Calculated properties

crystal & space group & functional & remark & result & lab value \\
\hline
NaSbO & P2$_{1}$/m & DFT (r2SCAN) & - & E$_{form}$ -1.21 eV per atom & - \\
RbTl$_{3}$PbS$_{3}$ & P2$_{1}$/m & r2SCAN+rVV10 & - & cell volume per atom 30.5 Å^3/atom & - \\
CaF6Si & Fm-3m & DFT (r2SCAN) & - & E$_{form}$ -3.77 eV per atom & CaF6Si (tetragonal): formation enthalpy = -2824 kJ/mol (298.15 K) \\
Y$_{2}$NiFeO$_{6}$ & P2$_{1}$/c & DFT (r2SCAN) & - & largest atomic magnetic moment 3.23 μB; magnetic polarization J 0.00 T; energy of the lowest non-ferromagnetic order relative to the ferromagnetic state -30.8 meV per magnetic atom & - \\
AuRhTeBr$_{2}$ & P2$_{1}$/m & hybrid DFT (HSE06) & - & theoretical smallest valence-to-conduction band separation at the same k-point 1.71 eV & - \\
Li2PtH4 & I4/mmm & r2SCANh & - & theoretical smallest valence-to-conduction band separation at the same k-point 3.34 eV; ρ$_{calc}$ 5.37 g/cc; formation energy ΔE$_{cp}$ relative to the most competing phases -14 meV per atom & - \\
KMn$_{2}$F$_{6}$ & Fm$\bar{3}$m & DFT (r2SCAN) & - & magnetic moment per atom 1.00 Bohr magnetons per atom & - \\
ZnWO3(TeO3) & P3 & DFT (r2SCAN) & - & cell volume per atom 13.2 Å^3/atom & - \\
Cs$_{2}$TeSe$_{4}$ & Cmcm & an optimally tuned hybrid with spin-orbit coupling & - & theoretical bandgap 1.98 eV & - \\
Cs2NiO3 & Cmcm & r2SCAN+U & the magnetic order is undecided & largest atomic magnetic moment 1.96 μB; magnetic polarization J 0.00 T; energy of the lowest non-ferromagnetic order relative to the ferromagnetic state -1 meV per magnetic atom & - \\
LaMnO$_{3}$ & P2$_{1}$/c & r2SCAN+U & - & largest atomic magnetic moment 3.46 μB; magnetic polarization J 0.77 T; energy of the lowest non-ferromagnetic order relative to the ferromagnetic state 25 meV per magnetic atom & LaMnO3 (orthorhombic perovskite, Pnma): ordered moment = 3.87 μB (powder, for Mn, earlier experiment) \\
Ba$_{2}$ReO$_{4}$ & I4/mmm & r2SCAN+rVV10 & - & magnetic moment per atom 0.00 Bohr magnetons per atom & - \\
spinel MgRh2O4 & Fd-3m & r2SCAN+rVV10 & - & cell volume per atom 11.1 Å^3/atom & volume = 11.08 Å³/atom (diffraction) \\
Na5Cr2Nb3O10 & P3m1 & DFT (r2SCAN) & - & cell volume per atom 10.6 Å^3/atom & - \\
CsKAgF$_{6}$ & Cm & DFT (r2SCAN) & the magnetic order is undecided & magnetic moment per atom 0.00 Bohr magnetons per atom & - \\
LuYRh$_{4}$B$_{4}$ & F222 & DFT (r2SCAN) & - & ρ$_{calc}$ 8.47 g/cc; formation energy ΔE$_{cp}$ relative to the most competing phases 61 meV per atom; cohesive energy per atom 6.23 eV per atom; DOS at the Fermi level 0.37 per eV per atom & - \\